[perturbation theory (r2SCAN)] trigonal CaIr2P2 (P3221, No. 154): ε_inf specified in the AMSET settings = 28.3
[r²SCAN] tetragonal Mg4CuIn (I422, No. 97), (110)-oriented surface: E_surf = 0.69 J/m2
[r²SCAN] TbAlSi2 (P-3m1), (10-12) surface: electron work function = 3.70 eV
[r²SCAN] rhombohedral AgAsO3 (R-3, No. 148): volume = 11.9 Å3/atom [observed: AgAsO3 (Pca21): volume = 13.57 Å³/atom (diffraction)]